[rev-vdW-DF2] monoclinic Ge4 S1 Se3 (Pm, No. 6): lattice constant a = 4.372 Å, lattice constant b = 3.842 Å, lattice constant c = 10.93 Å, density = 5.060 g/cm³, mean distance to the nearest neighbour = 2.541 Å, β of the conventional cell = 90.33 °
[PBEsol] HfZrGeSiO8 (I-4), -1.6% uniaxial strain along [001]: lattice constant a = 4.806 Å, lattice constant c = 10.28 Å, density = 6.971 g/cm³, mean distance to the nearest neighbour = 1.786 Å, shortest distance from Zr to its first shell of neighbours = 2.112 Å, longest distance from Zr to its first shell of neighbours = 2.268 Å
[r2SCAN] Li2AuSb (F-43m): lattice constant a = 6.544 Å, density = 7.882 g/cm³, mean distance to the nearest neighbour = 2.834 Å, shortest distance from Au to its first shell of neighbours = 2.834 Å, longest distance from Au to its first shell of neighbours = 2.834 Å; vs expt.: a = 6.442 Å (fcc, 16 atoms per cell, X-ray diffraction)
[PBE] tetragonal tantalum(V) oxide (I4/mmm, No. 139), external pressure of 10 GPa: lattice constant a = 5.237 Å, lattice constant c = 9.099 Å, density = 5.880 g/cm³, mean distance to the nearest neighbour = 1.876 Å, shortest distance from O to its first shell of neighbours = 1.842 Å, longest distance from O to its first shell of neighbours = 1.902 Å; vs expt.: Ta2O5 (phase not stated) at ambient pressure: density 7.93 g/cm³ (298 K)
[PBEsol] CdZnO2 (P3m1), +2% biaxial strain in the (0001) plane: lattice constant a = 3.448 Å, lattice constant c = 5.522 Å, density = 6.130 g/cm³, mean distance to the nearest neighbour = 2.029 Å, shortest distance from Cd to its first shell of neighbours = 2.163 Å, longest distance from Cd to its first shell of neighbours = 2.211 Å
[PBEsol] monoclinic Al4 Ga1 In1 N6 (Cm, No. 8), under biaxial strain of -1.6% in the (100) plane: lattice constant a = 11.84 Å, lattice constant b = 3.134 Å, lattice constant c = 7.442 Å, density = 4.677 g/cm³, mean distance to the nearest neighbour = 1.904 Å, shortest distance from In to its first shell of neighbours = 2.086 Å
[PBEsol] tetragonal K2 Nb1 O6 Ta1 (P4/mmm, No. 123), under biaxial strain of +1% in the (110) plane: lattice constant a = 3.995 Å, lattice constant c = 8.056 Å, density = 5.787 g/cm³, mean distance to the nearest neighbour = 2.161 Å, shortest distance from K to its first shell of neighbours = 2.801 Å, longest distance from K to its first shell of neighbours = 2.848 Å
[PBE] Ni3In2S2 (R-3m): lattice constant a = 5.433 Å, lattice constant c = 13.64 Å, density = 6.712 g/cm³, mean distance to the nearest neighbour = 2.332 Å, shortest distance from S to its first shell of neighbours = 2.169 Å, longest distance from S to its first shell of neighbours = 2.169 Å; vs expt.: a = 5.37, c = 13.53 Å (shandite, 300 K, hexagonal setting, X-ray diffraction)